First-principles data

P substituting for Si (site 2 of 3) in 6H-SiC (space group P63mc) (1 in 24) was studied in PBE, where its lattice constant a equals 3.092 Å, its lattice constant c equals 15.14 Å, its mean distance from the doped site to its 4 nearest neighbours equals 1.840 Å and its change in volume per atom equals -0.459 %. Within PBE, hexagonal Co-Cu compound CoCu (space group P-6m2, hexagonal) is found to have a lattice constant a of 2.497 Å, a lattice constant c of 4.271 Å, a density of 8.819 g/cm³, a mean distance to the nearest neighbour of 2.497 Å and a shortest distance between two atoms of 2.497 Å. Within PBEsol, monoclinic Ge3Si3VW2 (space group Cm, monoclinic) is found to have a lattice constant a of 12.55 Å, a lattice constant b of 3.234 Å and a lattice constant c of 7.985 Å. trigonal AsGaInSb (space group P3m1, trigonal) was studied in PBEsol, where its lattice constant a equals 4.293 Å, its lattice constant c equals 7.151 Å, its density equals 5.546 g/cm³, its mean distance to the nearest neighbour equals 2.610 Å and its shortest distance between two atoms equals 2.574 Å. Within PBE, orthorhombic S3Sn2Te (space group Ima2, orthorhombic) is found to have a lattice constant a of 7.911 Å, a lattice constant b of 10.78 Å and a lattice constant c of 7.562 Å. Ag substituting for Au in AuGaAl (space group R-3m) (1 in 8) was studied in PBEsol, where its lattice constant a equals 4.270 Å, its lattice constant c equals 20.92 Å, its mean distance from the doped site to its 8 nearest neighbours equals 2.615 Å and its change in volume per atom equals 0.019 %. tetragonal GaAlN2 (gallium aluminum nitride) (space group P-4m2, tetragonal) was studied in PBEsol, where its lattice constant a equals 3.143 Å, its lattice constant c equals 8.858 Å, its density equals 4.735 g/cm³, its mean distance to the nearest neighbour equals 1.915 Å and its shortest distance between two atoms equals 1.897 Å. Cobalt incorporated on the nickel sublattice (next to 8 Fe, 3 Ni and 1 Pt) in orthorhombic Fe-Pt-Ni compound Fe5PtNi4 (space group Pmmm, orthorhombic) (12.5% Co) was studied in PBE, where its lattice constant a equals 2.593 Å, its lattice constant b equals 3.573 Å, its lattice constant c equals 12.87 Å, its mean distance from the doped site to its 12 nearest neighbours equals 2.552 Å and its change in volume per atom equals 0.026 %. Within PBE, monoclinic Ge3Si13 (space group Pm, monoclinic) is found to have a lattice constant a of 6.765 Å, a lattice constant b of 3.909 Å, a lattice constant c of 12.95 Å and a β of the conventional cell of 100.0 °. Within PBE+D3(BJ), bromine incorporated on the sulfur sublattice (next to 3 V) in hexagonal WVS4 (tungsten vanadium sulfide) (space group P-6m2, hexagonal) (6.25% Br) is found to have a lattice constant a of 3.151 Å, a lattice constant c of 12.00 Å, a mean distance from the doped site to its 3 nearest neighbours of 2.539 Å and a change in volume per atom of 1.419 %. Within PBE, vacancy-ordered double perovskite cesium hexachloroplumbate(IV) is found to have a lattice constant a of 10.84 Å, a density of 3.573 g/cm³, a mean distance to the nearest neighbour of 2.858 Å and a shortest distance between two atoms of 2.579 Å. Experimentally, it has a = 10.42 Å (K2PtCl6 type). Arsenic incorporated on the tellurium sublattice (site 3 of 4) in trigonal WMoTe4 (tungsten molybdenum telluride) (space group P-3m1, trigonal) (1 in 24) was studied in rVV10, where its lattice constant a equals 3.595 Å, its lattice constant c equals 28.18 Å, its mean distance from the doped site to its 3 nearest neighbours equals 2.566 Å and its change in volume per atom equals -1.212 %. Within PBEsol, zinc incorporated on the aluminum sublattice in tetragonal AlAs2Ga2P (space group I-4m2, tetragonal) (1 in 5) is found to have a lattice constant a of 3.955 Å, a lattice constant c of 16.73 Å, a mean distance from the doped site to its 4 nearest neighbours of 2.416 Å and a change in volume per atom of -0.284 %. Within PBE, tin incorporated on the gallium sublattice (site 2 of 2) in tetragonal In5Ga3N8 (indium gallium nitride) (space group P-4, tetragonal) (1 in 6) is found to have a lattice constant a of 4.902 Å, a lattice constant c of 9.710 Å, a mean distance from the doped site to its 4 nearest neighbours of 2.107 Å and a change in volume per atom of 2.472 %. C49 titanium disilicide was studied in PBEsol, where its lattice constant a equals 3.517 Å, its lattice constant b equals 13.35 Å and its lattice constant c equals 3.557 Å. Experimentally, TiSi2 (Cmcm) has a = 3.55, b = 13.49, c = 3.55 Å (film, X-ray diffraction, on the paper's own axes). Ag substituting for Cu in CuCo2S4 (space group I41/amd) (1 in 4) was studied in PBEsol, where its lattice constant a equals 6.640 Å, its lattice constant c equals 9.409 Å, its mean distance from the doped site to its 4 nearest neighbours equals 2.361 Å and its change in volume per atom equals 2.204 %. Within PBE+D3(BJ), cadmium incorporated on the indium sublattice in hexagonal InGaTe2 (indium gallium telluride) (space group P-6m2, hexagonal) (1 in 8) is found to have a lattice constant a of 4.198 Å, a lattice constant c of 16.57 Å, a mean distance from the doped site to its 4 nearest neighbours of 2.785 Å and a change in volume per atom of -1.375 %. Within LDA, orthorhombic AlAs4In6Sb3 (space group Imm2, orthorhombic) is found to have a lattice constant a of 4.370 Å, a lattice constant b of 4.384 Å and a lattice constant c of 42.85 Å. B substituting for Si (site 2 of 4) in CSi7 (space group P-4m2) (1 in 28) was studied in r²SCAN, where its lattice constant a equals 3.595 Å, its lattice constant c equals 10.39 Å, its mean distance from the doped site to its 4 nearest neighbours equals 2.021 Å and its change in volume per atom equals -3.276 %. Within r²SCAN, antimony incorporated on the arsenic sublattice in orthorhombic AsGa2In2P3 (space group Cmm2, orthorhombic) (1 in 4) is found to have a lattice constant a of 8.100 Å, a lattice constant b of 8.136 Å, a lattice constant c of 5.797 Å, a mean distance from the doped site to its 4 nearest neighbours of 2.662 Å and a change in volume per atom of 1.488 %. 3R-niobium disulfide was studied in PBE+D3(BJ), where its lattice constant a equals 3.299 Å, its lattice constant c equals 17.62 Å, its density equals 4.712 g/cm³, its mean distance to the nearest neighbour equals 2.463 Å and its mean spacing of the layers equals 5.872 Å. Measurements on it find a = 3.333 Å (3-layer polytype, powder X-ray diffraction) and a density of 4.4 g/cm³ (rhombohedral, 298 K). Within PBEsol, phosphorus incorporated on the selenium sublattice (3-fold site) in triclinic Ir3Se4Te4 (space group P-1, triclinic) (1 in 12) is found to have a lattice constant a of 6.079 Å, a lattice constant b of 6.131 Å, a lattice constant c of 6.256 Å, a mean distance from the doped site to its 3 nearest neighbours of 2.414 Å and a change in volume per atom of -0.768 %. Within r²SCAN+rVV10, WMoSe2Te2 (space group P3m1) is found to have a lattice constant a of 3.414 Å and a lattice constant c of 27.37 Å. Within PBE, monoclinic Mg-Zn compound MgZn (space group C2/m, monoclinic) is found to have a lattice constant a of 10.32 Å, a lattice constant b of 3.054 Å, a lattice constant c of 4.917 Å, a density of 4.081 g/cm³, a mean distance to the nearest neighbour of 2.789 Å and a β of the conventional cell of 109.6 °. Al substituting for Zn (next to 5 Pt and 1 Zn) in Pt3Zn3Ge2 (space group Pm) (1 in 12) was studied in PBEsol, where its lattice constant a equals 5.467 Å, its lattice constant b equals 3.915 Å, its lattice constant c equals 5.856 Å, its mean distance from the doped site to its 6 nearest neighbours equals 2.576 Å and its change in volume per atom equals 0.271 %. A thin (110)-oriented layer of iron antimonate (FeSbO4) (about 7 Å thick (on the ordered crystal's own axes)) was studied in PBE, where its lattice constant a equals 6.079 Å, its lattice constant b equals 9.441 Å, its mean distance to the nearest neighbour equals 1.915 Å and its height between the outermost atoms equals 6.542 Å. Within PBE, nickel incorporated on the cobalt sublattice in rhombohedral Co-Cu compound Co2Cu3 (space group R-3m, rhombohedral) (7.14% Ni) is found to have a lattice constant a of 2.511 Å, a lattice constant c of 31.66 Å, a mean distance from the doped site to its 12 nearest neighbours of 2.533 Å and a change in volume per atom of -0.121 %. Within PBEsol, boron incorporated on the carbon sublattice (site 3 of 3) in rhombohedral C3Hf3NZr (space group R3m, rhombohedral) (1 in 12) is found to have a lattice constant a of 3.260 Å, a lattice constant c of 31.87 Å, a mean distance from the doped site to its 6 nearest neighbours of 2.319 Å and a change in volume per atom of 0.641 %. P substituting for C in Ge2SiC (space group Pmm2) (25% P) was studied in r²SCAN (remark: doubtful: the cells may differ in a second way, such as a distortion that only some of them made, so their differences needn't come from the stated change), where its lattice constant a equals 3.652 Å, its lattice constant b equals 3.684 Å, its lattice constant c equals 5.093 Å, its mean distance from the doped site to its 4 nearest neighbours equals 2.447 Å and its change in volume per atom equals 7.615 %. W substituting for Nb in TaNb2N3 (space group P-6m2) (1 in 8) was studied in PBE, where its lattice constant a equals 2.951 Å, its lattice constant c equals 8.650 Å, its mean distance from the doped site to its 6 nearest neighbours equals 2.207 Å and its change in volume per atom equals -0.575 %. Within PBEsol, silver incorporated on the titanium sublattice in tetragonal Ti-Nb-Ru compound TiNbRu2 (space group P4/mmm, tetragonal) (under +1% of biaxial strain in the (001) plane, 25% Ag) is found to have a lattice constant a of 4.418 Å, a lattice constant c of 3.065 Å, a mean distance from the doped site to its 8 nearest neighbours of 2.774 Å and a change in volume per atom of 0.169 %. Phosphorus incorporated on the sulfur sublattice (site 2 of 4) in rhombohedral S4SeZn5 (space group R3m, rhombohedral) (8.33% P) was studied in PBEsol, where its lattice constant a equals 3.816 Å, its lattice constant c equals 47.26 Å, its mean distance from the doped site to its 4 nearest neighbours equals 2.294 Å and its change in volume per atom equals 0.057 %.